When NaAlHfPbO6 (space group R3, no. 146) is calculated with r2SCAN meta-GGA, the highest zone-centre vibration of the computed cell is 733.0 cm⁻¹ and the energy of mixing from NaAlPb2O6 and NaAlHf2O6 in the R3 structure is 6.948 meV/atom.
We ran optB88-vdW on Al2Ga2Sb3P (space group Cmm2, no. 35) and found that its longitudinal speed of sound in a polycrystal is 4.636 km/s, its transverse speed of sound in a polycrystal is 2.701 km/s and its elastic Debye temperature is 294.7 K.
When 1T-PdSe2 (+1% uniaxial strain parallel to [0001]) is calculated with HSE06 hybrid DFT, the computed band gap is 0.0 eV. Experiment gives unstrained PdSe2 (layered pentagonal, Pbca) a band gap of 0.5 eV (optical transmission and reflection).
When Mg2Sn3 (space group R-3m, no. 166) (fixed Mg2In3 cell) is calculated with PET-OMat-S (machine-learned potential) (remark: without LO-TO splitting), the highest zone-center phonon frequency is 235 cm⁻¹.
When Ge3SiO8 (space group P2/m) is calculated with DFT-LDA, the volume is 9 Å³ per atom.
When Zr3Ga (space group Pm-3m, no. 221) is calculated with r2SCAN meta-GGA, the volume is 20 Å³ per atom.
When ScIn2BN4 (space group C2/m, no. 12) is calculated with PBE0-1/3, the computed band gap is 2.4 eV.
When V3Zn4 (space group P6/mmm, no. 191) is calculated with HSE06 hybrid DFT, the formation energy is 0.2 eV per atom.
When Co2IrSi3 (space group P4/mmm, no. 123) is calculated with MACE-MPA-0 (machine-learned potential) (remark: without LO-TO splitting), the highest zone-center phonon frequency is 390 cm⁻¹.
When Hf2V3NbN6 (space group P-6m2, no. 187) (fixed Hf2Ta3NbN6 cell) is calculated with DFT (PBEsol), the resistivity at 300 K is 53 μΩ cm.
We ran DFT (PBEsol) on In5P3SO2 (space group Pmm2) and found that its formation energy is -0.5 eV per atom.
We ran GFN1-xTB (tight binding) on BN (space group Fmm2, no. 42) ([001], [100] shear strain component = +2.25%) and found that its energy relative to the unstrained cell is 4.382 meV/atom and its shear stress is 6.717 GPa.